First-principles data

According to PBEsol, Zr3CN2 [C2/m] (C2/m site ordering, fraction of unlike pairs = 56%) has an average volume per atom of 12 Å³/atom. At the PBEsol level, CoBaSO [Cmcm] (spin-unpolarized) shows an average volume per atom of 18 Å³/atom. At the PBEsol level, WSiC2 [P3m1] (-1% biaxial strain in the (0001) plane) shows an average volume per atom of 11 Å³/atom. At the SevenNet-0 (machine-learned potential) level, L12 Al3Ti [Pm-3m] shows an average volume per atom of 16 Å³/atom. At the PBEsol level, Si7C [P-43m] shows an average volume per atom of 17 Å³/atom. At the GFN1-xTB (tight binding) level, Ge5Si7 [P3m1] shows an average volume per atom of 23 Å³/atom. According to PET-OMat-S+D3(BJ) (machine-learned potential), ordered W0.25Mo0.75S2 [Pmm2] (ε_biax = -1.2% in the (010) plane) has an average volume per atom of 17 Å³/atom. When Nb (Im-3m) at ambient pressure is measured, the volume is 17.98 Å³/atom (diffraction). At the PBE level, Nb [Im-3m] (at 6 GPa) shows an average volume per atom of 18 Å³/atom. Experimentally, unstrained ZnSe (P63mc) has a volume of 22.39 Å³/atom (diffraction). At the PET-MAD-S 1.6 (machine-learned potential) level, wurtzite ZnSe (ε_biax = +0.75% in the (0001) plane) shows an average volume per atom of 23 Å³/atom. At the r2SCAN level, HfV4C3 [P63/mmc] shows an average volume per atom of 11 Å³/atom. At the PBEsol level, ordered ZnSe0.5Te0.5 [P3m1] (ε_biax = +1% in the (0001) plane) shows an average volume per atom of 25 Å³/atom. At the GFN1-xTB (tight binding) level, In4As3N [P-43m] shows an average volume per atom of 25 Å³/atom. At the LDA level, SnZrPb2O6 [R3m] shows an average volume per atom of 14 Å³/atom. According to PW91, BiKTe2 [R-3m] has an average volume per atom of 38 Å³/atom. According to PBE, Cd6AgAu [R-3m] has an average volume per atom of 21 Å³/atom. At the MACE-MPA-0 (machine-learned potential) level, InGaB2N4 [Amm2] shows an average volume per atom of 9 Å³/atom.